Simulation summary

rocksalt TiN by GFN1-xTB (tight binding) => volume 9.2 Å³ per atom; vs lab value: volume = 9.49 Å³/atom (diffraction)
delta-WN (P-6m2, hexagonal) by AM05 => volume 10.1 Å³ per atom; vs lab value: volume = 10.23 Å³/atom (diffraction)
fluorite-type PtGa2 by DFT-r2SCAN => volume 17.4 Å³ per atom; vs lab value: volume = 17.21 Å³/atom (diffraction)
antifluorite Li2Te (Fm-3m), at 3 GPa by PET-OMat-S (machine-learned potential) => volume 20.9 Å³ per atom; vs lab value: Li2Te (Fm-3m) at ambient pressure: volume = 22.93 Å³/atom (diffraction)
trigonal GaBNP (P3m1, trigonal), (0001) in-plane biaxial strain of -3% by DFT-r2SCAN => volume 11.2 Å³ per atom
AlB2-type YB2 by DFT-PBE => volume 12.1 Å³ per atom; vs lab value: volume = 11.98 Å³/atom (diffraction)
cubic LiPdAl2 (Fm-3m, cubic) by PET-OMAD-S (machine-learned potential) => volume 13.8 Å³ per atom; vs lab value: volume = 13.81 Å³/atom (diffraction)
cubic Pt (Fm-3m, cubic), (001) in-plane biaxial strain of +1.2% by DFT (LDA) => volume 15.0 Å³ per atom; vs lab value: unstrained Pt (Fm-3m): volume = 15.08 Å³/atom (diffraction)